| crystal | space group | functional | V/N [Å^3/atom] | measured |
|---|---|---|---|---|
| Ba3SiO5 | No. 140 | DFT (PBEsol) | 16.6 | volume 16.62 Å³/atom (diffraction) |
| LiBi | P4/mmm | PET-OMat-S (machine-learned potential) | 24.2 | - |
| Sn2SeO3 | No. 166 | r2SCAN+D3(BJ) | 16.9 | - |
| WMo3 | No. 67 | EAM (force field) | 15.7 | - |
| VRuCoNiSi8 | No. 8 | DFT (PBE) | 14.1 | - |
| MgV2O6 | No. 38 | MACE-MPA-0+D3(BJ) (machine-learned potential) | 15.3 | MgV2O6 (C2/m): volume 11.28 Å³/atom (diffraction) |
| GaAlO3 | Cm | DFT-LDA | 9.8 | - |
| Ta2O5 | Cm | DFT (PBEsol) | 12.7 | Ta2O5 (Pmmm): volume 12.73 Å³/atom (diffraction) |